Task: estimate the rVV10 result for hexagonal FeNbS$_{2}$Se$_{2}$ (space group P$\bar{6}$m2).
Answer: formation energy -0.7 eV per atom

Task: estimate the HSE06@PBE result for monoclinic Zr$_{2}$Si$_{3}$O$_{10}$ (space group C2).
Answer: calculated smallest direct gap 6.921 eV

When SnO2 (P42/mnm) is measured, the highest zone-centre phonon is 779.5 cm⁻¹ (rutile, powder, 80 K, Raman spectroscopy).
Task: estimate the SevenNet-0 (machine-learned potential) result for rutile SnO2 (space group P42/mnm) (remark: without LO-TO splitting).
Answer: highest zone-center phonon 699 cm⁻¹

Q: What does PBE give for monoclinic TaZr$_{4}$Ti$_{3}$Si$_{8}$ (tantalum zirconium titanium silicide) (space group Pm)?
A: The density is 5.788 g/cm³, the mean distance to the nearest neighbour is 2.546 Å, the lattice constant a is 6.768 Å, the lattice constant b is 3.745 Å, the lattice constant c is 10.35 Å and the β of the conventional cell is 90.00 °.

Task: estimate the LDA result for orthorhombic SnSiO$_{4}$ (space group Cmmm).
Answer: hole mass (harmonic mean over directions) 1.254 m_e

As measured, unstrained PbI2 (hexagonal, P-3m1) has a band gap of 2.3 eV (300 K, direct).
Q: What does GW (G₀W₀@LDA) give for 2H-lead diiodide (space group P$\bar{3}$m1) (-2.25% biaxial strain parallel to (0001), zero out-of-plane strain)?
A: The calculated smallest direct gap is 3.023 eV.

In experiments on GeO2 (P42/mnm), the band gap is 4.6 eV (rutile, single crystal, spectroscopic ellipsometry).
Task: estimate the HSE06 result for rutile germanium oxide (space group P4$_{2}$/mnm).
Answer: calculated smallest direct gap 3.080 eV

Task: estimate the PBE+D3(BJ) result for trigonal KAgBr$_{2}$ (potassium silver bromide) (space group P$\bar{3}$m1) ((0001) in-plane biaxial strain of +1.5%).
Answer: static dielectric constant 8